Computed values

* KY(TeO3)2 in Pnma: vdW-DF3-opt2 theoretical energy band gap 2.9 eV
* YVO4 in I41/amd: PBE0 (remark: the highest polar mode's) transverse optical phonon frequency at the Γ point 829 cm⁻¹
* cotunnite-type BaH2: LAK formation enthalpy -0.7 eV per atom [measured: formation enthalpy = -178.7 kJ/mol (single crystal, 298 K)]
* LaCuOS in P4/nmm, r²SCAN-relaxed geometry: PBEsol with ACBN0's U's theoretical energy band gap 2.3 eV [measured: band gap = 3.1 eV (ZrCuSiAs type)]
* PbF2 in Fm-3m: r²SCAN-L lattice parameter along the a axis 5.939 Å [measured: a = 5.939 Å (powder XRD)]
* B3 AlP: r²SCAN+D4 lattice parameter along the a axis 5.463 Å [measured: a = 5.467 Å]
* YAlO3 in Pnma: LDA cell volume per atom 10 Å^3/atom [measured: YAlO3 (P63/mmc): volume = 12.34 Å³/atom (diffraction)]
* AuIn2 in Fm-3m: vdW-DF2 c33 36.8 GPa, c44 6.8 GPa, c66 6.8 GPa
* rock-salt VO in Fm-3m: rVV10 cell volume per atom 10 Å^3/atom [measured: volume = 8.74 Å³/atom (diffraction)]
* Y2Mo4O15 in P21/c: HSE06+D3 (remark: D3 may have made this false) theoretical minimum direct band gap 5.01 eV
* Cu6Sn5 in C2/c: vdW-DF3-opt2 G_iso 36.3 GPa, Young's modulus (isotropic average) 95.4 GPa, orientation-averaged Poisson's ratio 0.313, c11 142 GPa, c12 60.2 GPa, c13 56.6 GPa [measured: shear modulus = 35.9 GPa (ultrasonic pulse-echo), Young's modulus = 112.3 GPa (η, monoclinic), Poisson's ratio = 0.31 (ultrasonic pulse-echo)]
* ZnCr2O4 in Fd-3m: BLYP (remark: without LO-TO splitting) highest phonon wavenumber at q = 0 (without LO–TO splitting) 630 cm⁻¹ [measured: highest zone-centre phonon = 688 cm⁻¹ (cubic spinel, single crystal, 300 K, Raman scattering)]
* 2H-GaS: MACE-MPA-0 (a learned potential that was trained on PBE), at its own relaxed structure and not DFT's formation enthalpy -0.7 eV per atom [measured: formation enthalpy = -210 kJ/mol (298 K, thermochemical tables)]
* chalcopyrite CdSiAs2: r²SCAN lattice parameter along the a axis 5.923 Å, length of lattice vector c 10.905 Å [measured: a = 5.884, c = 10.882 Å (chalcopyrite, 298 K)]
* Heusler Pd2ZrSn: SCAN cell volume per atom 18 Å^3/atom
* NaInTe2 in I4/mcm: HSE cell volume per atom 32 Å^3/atom [measured: volume = 31.53 Å³/atom (diffraction)]
* 1T-TiSe2: rVV10 G_iso 23.1 GPa, Young's modulus (isotropic average) 57.8 GPa, orientation-averaged Poisson's ratio 0.254, c11 106 GPa, c12 26.4 GPa, c13 18.2 GPa [measured: C11 = 120 GPa, C12 = 42 GPa (trigonal, single crystal, inelastic neutron scattering)]
* CaMgSi in Pnma: HSE formation enthalpy -0.5 eV per atom
* PrFe4P12 in Im-3: vdW-DF3-opt2 G_iso 121 GPa, Young's modulus (isotropic average) 290 GPa, orientation-averaged Poisson's ratio 0.199, c11 333 GPa, c12 74.0 GPa, c13 74.0 GPa
* beta-PbO2 in P4_2/mnm: GGA-PBE cell volume per atom 15 Å^3/atom [measured: volume = 13.87 Å³/atom (diffraction)]
* braunite (Mn7SiO12): PBE+D3 (remark: D3 may have made this false) lattice parameter along the a axis 9.484 Å, length of lattice vector c 18.656 Å [measured: a = 9.427, c = 18.695 Å (diffraction)]
* Na2ZnGe2S6 in Cc: AM05 (remark: it relaxed far from the starting structure) cell volume per atom 24 Å^3/atom [measured: volume = 22.68 Å³/atom (293 K, diffraction)]
* PrPt2 in Fd-3m: rVV10 formation enthalpy -1.0 eV per atom
* chalcostibite CuSbS2 in Pnma: BEEF-vdW (remark: without LO-TO splitting) highest phonon wavenumber at q = 0 (without LO–TO splitting) 316 cm⁻¹ [measured: CuSbS2 (orthorhombic chalcostibite, Pnma): highest zone-centre phonon = 332 cm⁻¹ (film, Raman spectroscopy)]